DFT results

Formula  Space group  Method  Incompressibility [GPa]  experimental value
AlAg2BO4  I-4  DFT-r2SCAN  159  -
V2WO6  P42/mnm  r2SCAN+U  226  -
BiReO4  Cmcm  DFT-r2SCAN  148  -
Ta2Ti2Sr3KO12  P4/mmm  DFT-r2SCAN  193  -
HfTaGeAs3  Pmm2  DFT-PBEsol  137  -
Bi4Ba3O12  Im-3m  DFT-r2SCAN  122  -
W3NaO8  Pmma  DFT-r2SCAN  233  -
LiInSn2  P4/mmm  DFT-r2SCAN  45  -
Al5Zr2Si  P-4m2  DFT-r2SCAN  114  -
Pb13Ga2Y5  Pmm2  DFT-r2SCAN  51  -
Te2SeO7  Pmn21  r2SCAN+D4  33  -
YTe2  Immm  r2SCAN+rVV10  52  -
Al6IrCo  P-6m2  DFT-r2SCAN  152  -
CdHgTe2  P3m1  DFT-r2SCAN  40  -
PtCo2  Cmcm  DFT-r2SCAN  221  -
AlZnON  R3m  DFT-r2SCAN  181  -
Os2CoBa4O12  R-3m  DFT-r2SCAN  110  -
MgP2  Pna2_1  DFT-r2SCAN  59  -
ZnMg2Sb2  P3m1  DFT-r2SCAN  49  -
CsNaCaI3Br  Pnma  DFT-r2SCAN  13  -
W2KSbO8  P1  DFT-r2SCAN  29  -
Cu10SrO6  C2  r2SCAN+U  70  -
AlF3  P4/nmm  DFT-r2SCAN  118  AlF3 (R-3c): bulk modulus = 53.06 GPa (powder, 295 K, diamond-anvil X-ray diffraction)
FeMgP2O7  P-1  r2SCAN+U  114  -